First-principles data

Formula	Space group	expt.	Functional	Remark	Formation energy [eV atom⁻¹]
orthorhombic silver niobate	Pbcm, orthorhombic	-	GGA-PBE	-	-1.84
vacancy-ordered double perovskite cesium tellurium bromide	-	-	MS2	-	-1.16
claudetite (arsenic trioxide)	P2₁/c, monoclinic	formation enthalpy = -654.8 kJ/mol (monoclinic (claudetite), 298 K)	revPBE	it relaxed far from the starting structure	-1.09
tetragonal Nd₁₀OSe₁₄	I4₁/acd, tetragonal	-	r²SCAN+D4	-	-2.32
cubic La₃Te₄	I-43d, cubic	-	MS2	-	-1.70
hP12-tungsten diboride	-	-	HSEsol	-	-0.37
PbVO2(SeO3)F	Pbca	-	r²SCAN+rVV10	-	-1.89
tetragonal lithium tetraborate	I4₁cd, tetragonal	formation enthalpy = -804 kcal/mol (298 K)	r²SCAN	-	-2.58
orthorhombic bismuth tungstate	Pca2₁, orthorhombic	formation enthalpy = -1441 kJ/mol (oxide-melt solution calorimetry)	MS2	-	-1.71
tetragonal neodymium tetraboride	P4/mbm, tetragonal	formation enthalpy = -266 kJ/mol (give or take 0.016, at 298 K)	BLYP	-	-0.52
pyrite-type rhodium diselenide	-	-	r²SCAN-L	-	-0.42
calcite calcium carbonate	-	formation enthalpy = -1206.9 kJ/mol (calcite)	PBE0	-	-2.36